DFT results

formula  space group  method  result  measured
tetragonal AgSbBr₆  P4₂/m, No. 84  r²SCAN+rVV10  energy above the convex hull 0.0 meV/atom; cohesion energy 2.32 eV per atom; D_calc 4.97 g/cc; SOC-corrected formation energy -0.457 eV per atom  -
triclinic Ag(C₂H₆N₂S)(CN)  P1̄, No. 2  r²SCAN + spin-orbit coupling  energy separation of the spin-split valence bands 0.00 meV; valence-band spin-splitting coefficient α 0.00 eV Å; SOC-induced conduction-band spin splitting 0.00 meV; k-linear conduction-band spin-splitting coefficient 0.00 eV Å  -
cubic La₄RhAg  F4̄3m, No. 216  DFT-r2SCAN  4d orbital population per Ag atom (occupied states) 9.8; occupied Ag 4d band center relative to the Fermi level -4.63 eV  -
orthorhombic diyttrium carbide  Cmcm, No. 63  DFT-r2SCAN  interband part of Im ε(ω) at a photon energy of 0.5 eV 13; interband part of Im ε(ω) at a photon energy of 0.75 eV 14; interband part of Im ε(ω) at a photon energy of 1 eV 12; interband part of Im ε(ω) at a photon energy of 1.25 eV 14; interband part of Im ε(ω) at a photon energy of 1.5 eV 12; interband part of Im ε(ω) at a photon energy of 2 eV 11  -
monoclinic C₄H₁₀Cu₂I₂N₂  C2/c, No. 15  r²SCAN+rVV10  atomic volume 11 A^3/atom  volume = 12.18 Å³/atom (150 K, diffraction)
cubic La₆In₂ON  Fm3̄m, No. 225  r²SCAN+rVV10  interband part of Im ε(ω) at a photon energy of 3 eV 6.4; interband part of Im ε(ω) at a photon energy of 5 eV 7.1  -
orthorhombic BaAuSeF  Cmme, No. 67  DFT-r2SCAN  principal EFG component Vzz at the Ba site -5.36 ×10²¹ V/m²; asymmetry parameter η of the Ba EFG tensor 0.61; absolute value of the nuclear quadrupole coupling constant of barium 30.6 MHz; Ba NQR frequency ν_NQR (highest line) 16.2 MHz; principal EFG component Vzz at the Se site -26.2 ×10²¹ V/m²; asymmetry parameter η of the Se EFG tensor 0.13  -
rhombohedral Rb₄La₃CeS₈  R3̄m, No. 166  r²SCAN+rVV10 shifted to the HSE06 gap  n(E ⊥ c) at 589 nm 2.05; refractive index along the c axis at 589 nm 1.96  -